{"formula": "Cs₂RbInF₆", "sg": "Fm3̄m, #225", "xc": "SOGGA", "atomic volume [Å^3/atom]": 21.0}
{"formula": "MnGeCl₄", "sg": "C2/m, #12", "xc": "rVV10", "E_form [eV per atom]": -1.12}
{"formula": "K₂SnF₆", "sg": "Fm3̄m, #225", "case": "cell parameters taken from Tl₂SnF₆", "xc": "r²SCAN", "mean nearest-neighbor separation [Å]": 2.220, "K-site bond length averaged over the 12 nearest neighbours [Å]": 3.065}
{"formula": "Sr₄TlV₃O₁₂", "sg": "I4/mmm, #139", "xc": "PBE+U", "E_form [eV per atom]": -2.64}
{"formula": "CoPd₄Ni₂Ag", "sg": "P4mm, #99", "case": "cell parameters taken from CoPd₄Ni₂Cu", "xc": "GGA-PBEsol", "mean nearest-neighbor separation [Å]": 2.553, "Ag-site bond length averaged over the 12 nearest neighbours [Å]": 2.743}
{"formula": "HfV₆P₄", "sg": "P6̄m2, #187", "xc": "LDA", "DOS near E_F (about ±0.4 eV) [states/eV per atom]": 0.879}
{"formula": "Ba₄PbO₅", "sg": "I4/m, #87", "xc": "GGA-PBEsol", "E_form [eV per atom]": -2.30}
{"formula": "UCo5Si3", "sg": "P4/mmm", "xc": "HSE03", "DOS near E_F (about ±0.2 eV) [states/eV per atom]": 0.372, "DOS spin polarization near E_F [%]": -0.93, "largest local magnetic moment (spin contribution) [Bohr magnetons]": 2.072}
{"formula": "Zr₃IrCoNiAl₃", "sg": "P6̄, #174", "xc": "vdW-DF-C09", "DOS near E_F (about ±0.4 eV) [states/eV per atom]": 0.549}
{"formula": "MgCd2Te3", "sg": "Cm", "case": "Imm2 order", "xc": "HSE", "calculated band gap [eV]": 2.07}
{"formula": "B1 AlN", "xc": "PET-MAD-S 1.6 (machine-learned potential)", "atomic volume [Å^3/atom]": 8.2, "expt.": "AlN (P63mc): volume = 10.43 Å³/atom (diffraction)"}
{"formula": "ScInTe₂", "sg": "P3̄m1, #164", "xc": "WC", "single-crystal elastic constant C13 [GPa]": 25.70, "single-crystal elastic constant C33 [GPa]": 67.08, "single-crystal elastic constant C44 [GPa]": 22.81, "isotropic Poisson ratio (VRH)": 0.277, "longitudinal wave speed c_L in a polycrystal [km/s]": 3.342, "polycrystalline transverse sound velocity [km/s]": 1.856}
{"formula": "Na₂LaInSe₄", "sg": "P2/m, #10", "xc": "r2SCAN0", "calculated band gap [eV]": 2.35}
{"formula": "AgAuS", "sg": "P1", "case": "P1 order with 62% unlike pairs", "xc": "r2SCAN+D3(BJ)", "remark": "doubtful: the cells may differ in a second way, such as a distortion that only some of them made, so their differences needn't come from the stated change", "ΔE vs. P21/m order [meV atom⁻¹]": -16.91}
{"formula": "C6H18SSi2", "sg": "C2/c", "case": "at 6 GPa", "xc": "r2SCAN+D3(BJ)", "average electron effective mass [mₑ]": 0.63}
{"formula": "SiN2", "sg": "Pa-3", "case": "-2.4% biaxial strain in the (001) plane", "xc": "PET-OMAD-S+D3(BJ) (machine-learned potential)", "E(ε) − E(0) [meV atom⁻¹]": 23.82, "mean in-plane stress (negative in compression) [GPa]": -22.68}
{"formula": "KNbO3", "sg": "Pm-3m", "case": "+2% uniaxial strain along [001]", "xc": "GGA-PBEsol", "median ħω of optical transitions [eV]": 4.964, "E(ε) − E(0) [meV atom⁻¹]": 5.589, "uniaxial normal stress (compression negative) [GPa]": 7.106}
{"formula": "Rh₂RuAl₄", "sg": "R3m, #160", "case": "under biaxial strain of -1% in the (0001) plane", "xc": "GGA-PBEsol", "atomic volume [Å^3/atom]": 14.1}
{"formula": "ordered Sn₀.₅Ge₀.₂₅Si₀.₂₅O₂", "sg": "I4̄, #82", "xc": "r²SCAN", "mass per unit volume [g/cm^3]": 6.401, "mean nearest-neighbor separation [Å]": 1.778, "cell length a [Å]": 4.745, "unit-cell edge length c [Å]": 10.74, "Sn-site bond length averaged over the 8 nearest neighbours [Å]": 2.202}
{"formula": "La₉Ru₂Sn₃", "sg": "P3̄m1, #164", "xc": "PET-OMat-S (machine-learned potential)", "G_VRH [GPa]": 20.13, "Hill-averaged Young's modulus [GPa]": 51.28, "single-crystal elastic constant C11 [GPa]": 63.59, "single-crystal elastic constant C12 [GPa]": 25.67, "single-crystal elastic constant C13 [GPa]": 23.56, "single-crystal elastic constant C33 [GPa]": 67.31}
{"formula": "VS2", "sg": "P63/mmc", "case": "on the lattice of NbS2", "xc": "HSE06+D3(BJ)", "calculated band gap [eV]": 0.00}
{"formula": "H₈TiN₂F₆", "sg": "P3̄m1, #164", "case": "at 1 GPa", "xc": "rev-vdW-DF2", "calculated band gap [eV]": 4.83}
{"formula": "Ti₂HfMoC₄", "sg": "C2/m, #12", "case": "under biaxial strain of +1.5% in the (001) plane", "xc": "CHGNet 0.3.0 (machine-learned potential)", "E(ε) − E(0) [meV atom⁻¹]": 5.743, "mean in-plane stress (negative in compression) [GPa]": 5.479}
{"formula": "VCo", "sg": "P4/nmm", "xc": "r2SCAN-L", "total magnetic moment per atom [μB per atom]": 0.49}